{"formula": "MgTa2O6", "sg": "P42/mnm", "case": "at 16 GPa", "experimental value": "MgTa2O6 (P42/mnm) at ambient pressure: band gap = 4.28 eV (absorption edge in optical transmission)", "xc": "HSE06@PBE", "calculated band-gap energy [eV]": 5.00}
{"formula": "Li₃PS₄", "sg": "I4̄2m, tetragonal", "case": "+2% uniaxial deformation along [110]", "xc": "PBEsol", "remark": "doubtful", "harmonic average of the effective mass of holes over crystal directions [m₀]": 1.217}